At the r²SCAN+D3 level, tetragonal mercury indium selenide (HgIn₂Se₄) (I4̄, tetragonal) shows a calculated bandgap of 1.1 eV. Experiment gives HgIn2Se4 (I-4) a band gap of 1.58 eV (experimental column of Table 2).
At the B3LYP level, cubic Fe₂MnGa (Fm3̄m, cubic) shows a calculated bandgap of 0.0 eV.